DFT results

At the r2SCAN+rVV10 level, stibnite antimony trisulfide (Pnma, no. 62) (+0.75% shear strain between [001] and [010]) shows a directional harmonic mean hole mass ⟨1/mh*⟩⁻¹ of 0.705 m_0. At the PET-OMAD-S (machine-learned potential) level, Bi2O3 (P63mc) shows an average volume per atom of 14.9 Å3/atom. As measured, Bi2O3 (P-421c) has a volume of 16.88 Å³/atom (diffraction). At the PET-OMat-S (machine-learned potential) level, hafnium vanadium molybdenum nitride (Hf2VMoN2) (Amm2, no. 38) shows a frequency of the lowest Γ-point optical mode (negative values denote imaginary frequencies) of 68.74 cm-1. According to DFT (r2SCAN), CoCu3 (I4/mmm) has a theoretical electronic band gap of 0.00 eV.